Computed values

[LAK] CuInO2 [P4mm], at a pressure of 8 GPa: calculated band gap Eg = 0.00 eV
[HSEsol] Be3CdO4 [Amm2]: calculated band gap Eg = 3.73 eV
[DFT (r2SCAN)] ordered PbS0.5Se0.5 [P4/nmm], -1.6% [001] uniaxial strain: calculated band gap Eg = 0.60 eV; vs lab value: unstrained PbS0.5Se0.5 (alloy, Fm-3m): band gap 0.33 eV (300 K)
[DFT-PBEsol] Ag2Cu3Cl4Br [R3m]: calculated band gap Eg = 0.40 eV
[DFT (r2SCAN)] BeGa2O4 [P21/m]: calculated band gap Eg = 3.48 eV
[GW (G0W0 from PBEsol)] AlBN2 [P-6m2], at a pressure of 2 GPa: calculated band gap Eg = 3.60 eV
[DFT-PBEsol] ordered Ge0.5Si2.5N4 [I-4], (001) in-plane biaxial strain of +3%: calculated band gap Eg = 3.37 eV
[HSE06@PBE] ordered AlTe0.25Se0.5S0.25, sheet, under an in-plane biaxial strain of +3%: calculated band gap Eg = 2.39 eV
[PBE+D3] ordered Mg0.5Zn0.5O [R-3m], (0001) in-plane biaxial strain of +2.4%: calculated band gap Eg = 2.16 eV; vs lab value: Mg0.5Zn0.5O (alloy, P63mc): band gap 4.5 eV (film)
[rev-vdW-DF2] CuFeI4 [Cm], (001) in-plane biaxial strain of -4.5%: calculated band gap Eg = 0.00 eV
[DFT-PBE] Pd2TeSe3 [P21], +1.6% biaxial strain in the (010) plane: calculated band gap Eg = 0.00 eV
[DFT-PBEsol] anatase-type SnO2 (remark: doubtful): calculated band gap Eg = 1.49 eV; vs lab value: SnO2 (P42/mnm): band gap 3.7 eV (n-type)
[HSE06@PBE] ordered Mg0.25Cd0.5Zn0.25S [P3m1], (0001) in-plane biaxial strain of +0.5%: calculated band gap Eg = 2.63 eV
[DFT-PBE] LiPt6Pd [P4/mmm], -1% [001] uniaxial strain: calculated band gap Eg = 0.00 eV
[DFT-PBEsol] RhCu [Pmma]: calculated band gap Eg = 0.00 eV
[DFT-PBEsol] Ta2NbWS8 [P-1]: calculated band gap Eg = 0.00 eV
[PBE0] TiSi3O8 [C2]: calculated band gap Eg = 6.93 eV
[PBE+D3(BJ)] ordered WSe0.25S1.75 [Cm], (100) biaxial strain, ε∥ = -3.6%, ε⊥ = 0: calculated band gap Eg = 0.85 eV
[WC] ZrTaW2Si8 [C222]: calculated band gap Eg = 0.00 eV
[DFT (r2SCAN)] Hf2NbSe6 [Immm]: calculated band gap Eg = 0.00 eV
[DFT (r2SCAN)] ordered Ti0.5Zr0.5N [P4/mmm]: calculated band gap Eg = 0.00 eV
[DFT-PBEsol] ordered In0.25Ga0.5Al0.25P [P-4m2], +3% [001] uniaxial strain: calculated band gap Eg = 1.23 eV
[PBE+D3(BJ)] 1T-SnSe2 [P-3m1], shear strain of +1.5% between the [1-100] and [11-20] directions: calculated band gap Eg = 0.27 eV; vs lab value: unstrained SnSe2 (CdI2 type (C6), P-3m1): band gap 1.0 eV (indirect)
[hybrid DFT (HSE06)] Zr4HfO10 [Immm], at 12 GPa: calculated band gap Eg = 5.15 eV
[HSE06@PBE] ordered Ba0.5Ca0.5HfO3 [P4/mmm], at a pressure of 9 GPa: calculated band gap Eg = 5.48 eV
[DFT-PBEsol] ZrTi3MoN5 [R3m], (0001) in-plane biaxial strain of -2.4%: calculated band gap Eg = 0.00 eV
[DFT (r2SCAN)] ordered Ga0.75Al0.25N [P3m1]: calculated band gap Eg = 2.80 eV; vs lab value: Ga0.75Al0.25N (alloy): optical gap 4.2 eV (film, nanostructure, 10 K, approximate absorption edge, waveguide layer in GaN quantum dot heterostructure, photoluminescence excitation)
[rSCAN] wurtzite MgTe [P63mc], at 4 GPa: calculated band gap Eg = 3.53 eV; vs lab value: MgTe (β, wurtzite, P63mc) at ambient pressure: band gap 3.49 eV (direct)
[PBE+D3(BJ)] SnSSe [Cm], +1.2% biaxial strain in the (100) plane: calculated band gap Eg = 0.60 eV; vs lab value: SnSSe (alloy, P-3m1): band gap 1.59 eV (nanostructure, diffuse reflectance)
[HSE06@PBE] ordered Mg0.5Zn0.5Se [P3m1]: calculated band gap Eg = 2.55 eV
[hybrid DFT (HSE06)] ZrTi3O8 [P-4m2]: calculated band gap Eg = 3.50 eV
[DFT-PBEsol] antifluorite Li2Te [Fm-3m], -3% [001] uniaxial strain: calculated band gap Eg = 2.11 eV